First-principles data

Measurements on bulk GaSb (F-43m) find a band gap of 0.8 eV (80 K, optical absorption edge). TPSS gives the (110) surface of zinc-blende GaSb (F-43m) (17.6 Å film) a calculated band gap of 0.42 eV.

SevenNet-l3i5 (machine-learned potential) predicts that the (010) surface of Fe3CoPdNi (Amm2) (5.5 Å film) has a surface energy σ of 2.48 J/m^2.

MACE-MPA-0 (machine-learned potential) predicts that the Mo-W-Pt-Au compound MoWPt3Au3 (No. 107) has a polycrystalline shear modulus in the Voigt-Reuss-Hill approximation of 45.43 GPa, a Young's modulus E in the Hill approximation of 126.5 GPa, a frequency of the highest optical mode at Γ in the computed cell of 161.1 1/cm and an enthalpy of mixing ΔH_mix from the P4mm end members Mo2Pt3Au3 and W2Pt3Au3 of -3.468 meV per atom.

When LiNH2O3 (P21/c) is measured, the volume is 10.53 Å³/atom (diffraction). optB88-vdW gives LiNH2O3 (No. 14) a V/N of 10.1 Å³ per atom.

MACE-MPA-0 (machine-learned potential) predicts that selenium replacing sulfur (next to 3 Cd and 1 Hg) in Hg4Cd2S3Te3 (No. 156) (1 in every 9 substituted) has a substitution energy E_sub of -0.17 eV.

GGA-PBEsol gives a neutral Co vacancy in a sheet of CoCrS2Br2 (36-atom cell) a geometric thickness (center to center of the outermost atoms) of 5.476 Å, a mean radial displacement of the defect's first coordination shell (positive outward) of 0.144 Å and a largest host-atom relaxation distance of 0.344 Å.

GGA-PBEsol gives a (001) film of MgMnGe (about 13 Å thick, with Ga for the outermost Mg) a magnetic moment per atom of 0.73 μ_B/atom.

vdW-DF-cx gives Sb substituting for S (site 4 of 4) in WMoS4 (R3m) (1 in 16) (remark: doubtful: it includes the strain energy of another functional's geometry) a substitution energy E_sub of 2.89 eV.

Measurements on SnSSe (alloy, P-3m1) find a band gap of 1.59 eV (nanostructure, diffuse reflectance). PBE0@PBE gives a nanosheet of Janus SnSSe (No. 156) (number of layers: 1) a calculated band gap of 2.42 eV.

r2SCAN meta-GGA gives the Nb-Mo compound Nb2Mo3 (No. 12) a lattice parameter a of 13.19 Å, a b lattice parameter of 4.516 Å, a c-axis lattice parameter of 2.789 Å, a mass per unit volume of 9.562 g/cm^3, a mean distance to the closest neighbouring atom of 2.750 Å and an interaxial angle β in the conventional cell of 98.18 deg.

GGA-PBEsol predicts that antimony replacing tungsten in vanadium tungsten nitride (VWN2) (No. 25) (1 in every 8 substituted) has a substitution energy E_sub of 4.46 eV.

GGA-PBEsol gives a neutral nickel-on-copper antisite in L11 CuNi (32-atom simulation cell) (remark: doubtful) a DOS near EF (about ±0.4 eV) of 0.979 states/eV per atom.

r2SCAN meta-GGA predicts that a hcp Pd(0001) slab (No. 194) (6.8 Å thick layer) has a DOS near EF (about ±0.2 eV) of 2.032 states/eV per atom.

DFT-LDA gives a (0 1 0) slab of indium gallium aluminum arsenide (InGaAlAs3) (No. 44) (8.3 Å thick layer) an ionization potential (IP) of 5.17 eV.

PBE+D3(BJ) predicts that a sheet of BiSbSe3 (R3m) (1 layer) has a calculated direct band gap of 1.083 eV.

r2SCAN+rVV10 gives indium replacing hafnium in Hf2Y2O7 pyrochlore (1 in every 8 substituted) a calculated largest Eg near the Fermi energy of 3.701 eV and a calculated energy separation between the highest filled and lowest empty states of 0.000 eV.

PET-OMAD-S (machine-learned potential) predicts that In8P3As2Sb3 (No. 6) has a formation energy per atom of -0.12 eV/atom.

RPBE predicts that Lu3YO3S3 (No. 6) (remark: doubtful: it includes the strain energy of another functional's geometry) has an enthalpy of mixing ΔH_mix from the Pm end members Y4O3S3 and Lu4O3S3 of -3.203 meV per atom.

GGA-PBEsol predicts that Zn substituting for Ga in a sheet of GaAlO3 (1 in 7) (remark: doubtful) has a workfunction of 8.36 eV.

DFT-LDA predicts that germanium on a lattice site in a sheet of P (1 in every 32 substituted) (remark: doubtful: it includes the strain energy of another functional's geometry) has a substitution energy E_sub of 1.27 eV.

GGA-PBE gives a (10-10) slab of W-Al compound WAl5 (No. 182) (12.8 Å thick layer) a workfunction of 4.11 eV.

RPBE gives cobalt nickel boride (CoNiB2) (No. 31) an electronic DOS g(EF) of 0.432 states/eV per atom.

GGA-PBE predicts that ZrSiC2 (No. 160) has a calculated largest Eg near the Fermi energy of 1.120 eV and a calculated energy separation between the highest filled and lowest empty states of 1.120 eV.

GGA-PBEsol predicts that phosphorus replacing carbon (next to 6 Ta) in hafnium tantalum carbide (HfTa4C5) (No. 12) (1 in every 15 substituted) has a lattice parameter a of 10.58 Å, a b lattice parameter of 3.192 Å, a c-axis lattice parameter of 7.818 Å, an avg. dopant–NN distance (6 neighbors) of 2.421 Å and a ΔV_atom/V_atom of 2.951 %.